We ran WC on a sheet of H3OCl and found that its computed smallest direct gap is 7.227 eV.
We ran HSE06@PBE on HgInAsS3 (Cc, #9) ((001) in-plane biaxial strain of +0.75%) and found that its computed smallest direct gap is 1.590 eV.
When orthorhombic silver sulfate (Fddd, #70) is calculated with B3LYP, the computed smallest direct gap is 3.506 eV.
When a two-dimensional crystal of Ga4TeSeS2 (under an in-plane biaxial strain of +4%) is calculated with PBE0@PBE, the computed smallest direct gap is 2.744 eV.
We ran DFT-HSE06 on a sheet of BaSn3O4 and found that its computed smallest direct gap is 2.397 eV.
When Ag3LiO2 (R-3m, #166) is calculated with r2SCAN+D3(BJ)-ATM, the computed smallest direct gap is 1.176 eV.
When ScGa2N3 (P3m1, #156) is calculated with DFT-HSE06, the computed smallest direct gap is 3.289 eV.
When GaInPAs (I2_12_12_1, #24) (-1.5% [010] uniaxial strain) is calculated with HSE06@PBE, the computed smallest direct gap is 1.094 eV.
We ran DFT-r2SCAN on Cd6SSe5 (R3) and found that its computed smallest direct gap is 1.168 eV.
We ran LAK on a sheet of InSbSeTe2 (+0.5% biaxial strain in its plane) and found that its computed smallest direct gap is 1.067 eV.
We ran PBE0 on Ge2SSe (Amm2) and found that its computed smallest direct gap is 1.951 eV. As measured, Ge2SSe (alloy, Pnma) has a smallest direct gap of 1.38 eV (polarised absorption and photoreflectance).
We ran DFT-HSE06 on TiMg2SiO6 (R3, #146) ((10-10) in-plane biaxial strain of +1.6%) and found that its computed smallest direct gap is 5.170 eV.
When YLuSi2O7 (C2) is calculated with DFT-PBE, the computed smallest direct gap is 4.908 eV.
We ran DFT (LDA) on Ge4SSeTe2 (Pm, #6) ((001) in-plane biaxial strain of -1%) and found that its computed smallest direct gap is 0.517 eV.
When Cd2HgSe3 (Imm2) is calculated with B3PW91, the computed smallest direct gap is 0.942 eV.
When ZrHfSe4 (P2_1/m, #11) (-3% [100] uniaxial strain) is calculated with GW (G0W0@PBE), the computed smallest direct gap is 1.448 eV.
When K2ClBr (R-3m, #166) (uniaxial [11-20] strain of +3%, laterally clamped) is calculated with HSE06@PBE, the computed smallest direct gap is 5.527 eV.
We ran LAK on GaIn4P5 (Imm2, #44) and found that its computed smallest direct gap is 1.684 eV. When Ga0.2In0.8P (alloy, F-43m) is measured, the band gap is 1.54 eV (single crystal, 300 K, direct, absorption).
When Ti2SnCaO6 (Pmm2, #25) is calculated with mBJ, the computed smallest direct gap is 2.397 eV.
When tetragonal barium titanate (P4mm, #99) (biaxially strained by +3% in the (100) plane, cell otherwise fixed) is calculated with GW (G0W0@LDA), the computed smallest direct gap is 3.920 eV. Experiment gives unstrained BaTiO3 (tetragonal, P4mm) a smallest direct gap of 3.05 eV (single crystal, 298 K, from k^2 extrapolation, optical absorption edge).
We ran PBE0@PBE on rock-salt sodium bromide (Fm-3m, #225) (under an applied pressure of 6 GPa) and found that its computed smallest direct gap is 6.765 eV. As measured, NaBr (NaCl structure, Fm-3m) at ambient pressure has a band gap of 7.5 eV.
When Sb2Se2Te (R-3m, #166) is calculated with HSE06@PBE, the computed smallest direct gap is 0.443 eV.
We ran HSE03 on a two-dimensional crystal of SnHgCl4 and found that its computed smallest direct gap is 2.953 eV.
When K3CO3F (R-3c, #167) is calculated with HSE06@PBE, the computed smallest direct gap is 5.661 eV.
When sodium alanate (I4_1/a, #88) ((001) in-plane biaxial strain of -1.5%) is calculated with DFT-r2SCAN, the computed smallest direct gap is 5.335 eV.
We ran DFT (LDA) on SnGe2O6 (C222) (on the lattice of SnSi2O6) and found that its computed smallest direct gap is 2.772 eV.
We ran HSEsol on Al2PAs (R3m) and found that its computed smallest direct gap is 2.928 eV.
When TiSSe (P6_3mc, #186) (with the lattice vectors of SnSSe) is calculated with DFT (LDA) (remark: doubtful: the gap is so narrow that the bands may be crossed or inverted), the computed smallest direct gap is 0.042 eV.
When CdPbS2O6 (Pm, #6) ((001) in-plane biaxial strain of +0.75%) is calculated with DFT-PBEsol, the computed smallest direct gap is 3.184 eV.
We ran DFT-PBEsol on ZnBeS2 (P3m1, #156) and found that its computed smallest direct gap is 3.155 eV.
When Zr3Se2S4 (P-1, #2) ((001) in-plane biaxial strain of +0.5%) is calculated with r2SCAN+D3(BJ), the computed smallest direct gap is 1.481 eV.
We ran DFT-PBEsol on a two-dimensional crystal of zirconium disulfide and found that its computed smallest direct gap is 1.625 eV.